First-principles data

| Compound | Symmetry | Functional | Remark | Result | experiment |
|---|---|---|---|---|---|
| OsBrF5 | P4/n, No. 85 | r2SCAN meta-GGA | the magnetic order is undecided | total magnetic moment per atom 0.29 μ_B/atom | - |
| YCu3O6 | C2/m, No. 12 | r2SCAN meta-GGA | - | total magnetic moment per atom 0.00 μ_B/atom | - |
| MgPd4Be3 | P4/mmm, No. 123 | r2SCAN meta-GGA | - | density 8.08 g/cm3; energy relative to competing phases 1 meV/atom; cohesive energy Ec 4.30 eV/atom; DOS(EF) 0.21 per eV per atom | - |
| NiSbO4 | P2/c | r2SCAN+U | - | formation energy -1.30 eV/atom | - |
| Ag2ZrSe3 | P31m | r2SCAN meta-GGA | - | theoretical minimum direct band gap 1.25 eV | - |
| MgInF3 | R-3 | r2SCAN+rVV10 | - | total magnetic moment per atom 0.00 μ_B/atom | - |
| LiRuB | Fdd2, No. 43 | r2SCAN meta-GGA | - | total magnetic moment per atom 0.00 μ_B/atom | - |
| rubidium hexafluoroantimonate | P42/mcm, No. 132 | r2SCAN meta-GGA | - | total magnetic moment per atom 0.00 μ_B/atom | - |
| CuFe2F6 | P-1, No. 2 | r2SCAN+U | - | volume 11.8 Å³ per atom | - |
| Sc6NiTe2 | P-62m, No. 189 | r2SCAN meta-GGA | - | density 4.97 g/cm3; energy relative to competing phases -10 meV/atom; cohesive energy Ec 4.45 eV/atom; DOS(EF) 1.08 per eV per atom | - |
| thiogallate-type cadmium aluminum sulfide | - | HSE06 hybrid DFT | - | volume 23.1 Å³ per atom | volume = 22.82 Å³/atom (diffraction) |
| anti-K2NiF4-type K4OBr2 | - | DFT (PBE) | - | volume 32.7 Å³ per atom | volume = 31.25 Å³/atom (diffraction) |